Calculated properties

Ru₄Pt₄Sb (Cmmm) | r2SCAN | r2SCAN full-QHA average linear CTE at 300 K: 8.8 ppm/K | fraction of the positive contribution to thermal expansion canceled by modes with negative Grüneisen parameters at 300 K (r2SCAN): 0.0 %
Zr₂Ir₂BiSb (P3m1) | r²SCAN+D4, fully quasi-harmonic | r2SCAN full-QHA average linear CTE at 300 K: 6.9 ppm/K
ferruccite (NaBF₄) (Cmcm) | r²SCAN, fully quasi-harmonic | r2SCAN full-QHA average linear CTE at 300 K: 84.8 ppm/K [observed: linear thermal expansion coefficient = 84.3 10⁻⁶/K (293 to 513 K, synchrotron powder XRD)]
Ca₄U₂O₉ (Cc) | r2SCAN | r2SCAN full-QHA average linear CTE at 300 K: 7.3 ppm/K | proportion of the expansion from positive-γ modes canceled by negative-γ modes at 300 K in r²SCAN: 1 %